DFT results

Task: estimate the r2SCAN+rVV10 result for ordered NbSe₁.₅Te₀.₅ (space group No. 156) (ordered, space group P3m1, 20% unlike pairs).
Answer: theoretical band-gap energy 0.0 eV

Q: What does HSE06@PBE give for In₅GaP₆ (space group No. 156) (ε_[0001] = +1.5%, uniaxial)?
A: The theoretical minimum direct band gap is 1.179 eV.

Experiment gives ZrO2 (P21/c) at ambient pressure a volume of 11.74 Å³/atom (diffraction).
Task: estimate the rigid-ion Morse (force field) result for monoclinic ZrO2 (space group P21/c) (at 7.5 GPa).
Answer: V/N 11 Å³ per atom

Task: estimate the SevenNet-0 (machine-learned potential) result for ordered MgSn₀.₅Ge₀.₅O₃ (space group No. 146) (remark: without LO-TO splitting).
Answer: highest optical phonon frequency at Γ 628 cm^-1

Q: What does HSE06 give for tetragonal perovskite PbTiO₃ (ε_[100] = +1.5%, uniaxial)?
A: The theoretical band-gap energy is 3.2 eV.

Task: estimate the PBEsol result for Ga₄Al₂PAs₅ (space group No. 8) ((100) biaxial strain, ε = +1.5%).
Answer: unit-cell edge length a 20.58 Å, length of lattice vector b 4.046 Å, c 6.997 Å, ρ_calc 4.474 g cm⁻³, average nearest-neighbour interatomic distance 2.435 Å and minimum first-shell coordination distance d_min of Al 2.382 Å

Q: What does WC give for Ag3Zn3Ge2 (space group Pmm2)?
A: The theoretical band-gap energy is 0.0 eV.

Task: estimate the MACE-MPA-0 (machine-learned potential) result for ordered CdS₀.₅Se₀.₅ (space group No. 115).
Answer: V/N 28 Å³ per atom

Task: estimate the PBE result for TaMoB4 (space group P-6m2).
Answer: ρ_calc 9.311 g cm⁻³, average nearest-neighbour interatomic distance 1.948 Å, unit-cell edge length a 3.036 Å, c 14.31 Å and ⟨dNN⟩ (Ta site, 10-fold coordination) 2.413 Å

Q: What does AM05 give for HfWMo₂N₄ (space group No. 12)?
A: The mean density of states in a window of roughly ±0.2 eV centred on EF is 0.347 states/eV per atom.

Q: What does MACE-MPA-0 (machine-learned potential) give for ordered Hf₀.₂₅Zr₀.₂₅Ti₀.₅O₂ (space group No. 8)?
A: The formation energy from the elements is -3.4 eV/atom.

Task: estimate the LDA+SOC result for YPt₂InP (space group No. 129) (external pressure of 5 GPa).
Answer: mean density of states in a window of roughly ±0.2 eV centred on EF 0.579 states/eV per atom

Q: What does MACE-MPA-0 (machine-learned potential) give for Pd3Ni3Zn2N2 (space group P4mm)?
A: The formation energy from the elements is 0.0 eV/atom.

Q: What does PBEsol give for YCrO₃ (space group No. 221) (remark: not the ground state)?
A: The V/N is 11 Å³ per atom.

Task: estimate the GFN1-xTB (tight binding) result for NbWMo₂S₈ (space group No. 25).
Answer: V/N 17 Å³ per atom

Task: estimate the PBEsol result for ordered Co₂Sb₀.₇₅As₀.₂₅ (space group No. 99) (ferromagnetically ordered).
Answer: V/N 14 Å³ per atom

Q: What does HSE06@PBE give for InAl₂SbAs₂ (space group No. 44)?
A: The theoretical band-gap energy is 1.1 eV.

Task: estimate the r²SCAN result for Ca₂TiVO₆ (space group No. 123).
Answer: spin polarisation near the Fermi level 99.76 %

Q: What does revPBE give for FeNiCdZn (space group No. 25) ((001) biaxial strain, ε = +2.4%)?
A: The magnetic moment is 0.8 Bohr magnetons per atom.

Q: What does MACE-MPA-0 (machine-learned potential) give for TaInB4 (space group Pmmm)?
A: The lowest zone-center optical phonon frequency (negative if imaginary) is -160.6 cm^-1.

Q: What does optB88-vdW give for ordered MoS₀.₅Se₁.₅ (space group No. 31)?
A: The orientationally averaged effective hole mass (harmonic average) is 0.878 m_0.

Task: estimate the PET-OMAD-S (machine-learned potential) result for ordered Mg₀.₂₅Cd₀.₅Zn₀.₂₅S (space group No. 156) ((0001) biaxial strain, ε = +0.5%).
Answer: strain-induced change in total energy 0.356 meV/atom and average in-plane stress (σxx + σyy)/2 (tensile > 0) 0.500 GPa

Task: estimate the PBEsol result for ordered ScIn₀.₅Al₀.₅O₃ (space group No. 146) ((0001) biaxial strain, ε = +1%).
Answer: strain-induced change in total energy 2.545 meV/atom and average in-plane stress (σxx + σyy)/2 (tensile > 0) 3.940 GPa

Q: What does PET-OMat-S (machine-learned potential) give for Sc₂GaN₃ (space group No. 71) (ε_[100] = +1.2%, uniaxial)?
A: The strain-induced change in total energy is 1.759 meV/atom and the σ_uniaxial (tensile > 0) is 4.191 GPa.

Q: What does PBE give for NbWSi (space group No. 189) (in the unit cell of NbMnSi)?
A: The mean density of states in a window of roughly ±0.2 eV centred on EF is 0.383 states/eV per atom.

Task: estimate the SCAN result for PdSe (space group No. 194).
Answer: average Fermi velocity 4.547 10⁵ m/s

Task: estimate the r²SCAN result for Mg₂GaVP₄ (space group No. 82) ((100) biaxial strain, ε = -1%).
Answer: V/N 22 Å³ per atom

Measurements on unstrained MoN (P63mc) find a volume of 10.01 Å³/atom (diffraction).
Task: estimate the PBE result for delta-MoN (space group No. 186) ((0001) biaxial strain, ε = -1.5%).
Answer: V/N 10 Å³ per atom

Experiment gives BaTiO3 (R3m) a volume of 12.85 Å³/atom (diffraction).
Task: estimate the rigid-ion Morse (force field) result for rhombohedral BaTiO₃ (remark: doubtful).
Answer: V/N 13 Å³ per atom

Q: What does r2SCAN+SOC give for rocksalt HfN?
A: The mean density of states in a window of roughly ±0.2 eV centred on EF is 0.288 states/eV per atom and the average Fermi velocity is 11.05 10⁵ m/s.

Q: What does PET-OMat-S (machine-learned potential) give for Al5P3As2 (space group R3m) (remark: without LO-TO splitting)?
A: The highest optical phonon frequency at Γ is 449 cm^-1.

Q: What does HSE06 give for GdOBr (space group No. 129) ((001) biaxial strain, ε = -3%)?
A: The maximum spin magnetic moment on a single atom is 6.846 μ_B.